Simulation summary

Calculations on Mg<sub>4</sub>Ni<sub>3</sub>O<sub>8</sub> (I4/mmm) with HSE yield a theoretical smallest valence-to-conduction band separation at the same k-point of 3.08 eV, a mass density of 4.66 g/cm^3 and an energy relative to competing phases of 11 meV atom⁻¹.
With r2SCAN+rVV10, we obtain for half-Heusler LiMgSb (F-43m) a theoretical smallest valence-to-conduction band separation at the same k-point of 2.20 eV.
Calculations on Si<sub>16</sub>O<sub>31</sub> (P312) with HSE yield a theoretical smallest valence-to-conduction band separation at the same k-point of 6.58 eV.
With HSE, we obtain for Fe<sub>3</sub>Al<sub>2</sub>Si<sub>3</sub> (P-4n2) a theoretical smallest valence-to-conduction band separation at the same k-point of 1.08 eV. Measurements on Fe3Al2Si3 (P-1) find a band gap of 0.18 eV (polycrystal, Arrhenius plot of resistivity).
With HSE06+D3, we obtain for Cd<sub>2</sub>SiTe<sub>4</sub> (I-4) a theoretical smallest valence-to-conduction band separation at the same k-point of 1.90 eV, a theoretical band gap in the presence of spin-orbit coupling of 1.62 eV, a mass density of 5.91 g/cm^3 and an energy relative to competing phases of -10 meV atom⁻¹.
With HSE, we obtain for Al<sub>2</sub>Te<sub>2</sub>Se (Cc) a theoretical smallest valence-to-conduction band separation at the same k-point of 2.95 eV and a theoretical band gap in the presence of spin-orbit coupling of 2.53 eV.
With HSE, we obtain for Ca<sub>2</sub>MgCrN<sub>4</sub> (I-4) a theoretical smallest valence-to-conduction band separation at the same k-point of 2.37 eV.
Calculations on Mg<sub>3</sub>AsI<sub>3</sub> (P-3m1) with HSE yield a theoretical smallest valence-to-conduction band separation at the same k-point of 3.04 eV.
Calculations on CaPo (Fm-3m) with HSE yield a theoretical smallest valence-to-conduction band separation at the same k-point of 2.41 eV, a theoretical band gap in the presence of spin-orbit coupling of 1.26 eV, a mass density of 5.92 g/cm^3 and an energy relative to competing phases of -453 meV atom⁻¹. Measurements on it find a density of 6.04 g/cm³ (halite type).
Calculations on Ca<sub>4</sub>Ag<sub>4</sub>BAs<sub>3</sub>S<sub>12</sub> (R3) with HSE yield a theoretical smallest valence-to-conduction band separation at the same k-point of 3.61 eV.
Calculations on Ga<sub>3</sub>AlSe<sub>6</sub> (P2/m) with r2SCAN+rVV10 yield a theoretical smallest valence-to-conduction band separation at the same k-point of 0.84 eV.
With HSE, we obtain for ThRu<sub>2</sub>P<sub>2</sub> (P3<sub>2</sub>21) a theoretical smallest valence-to-conduction band separation at the same k-point of 0.67 eV and a theoretical band gap in the presence of spin-orbit coupling of 0.52 eV.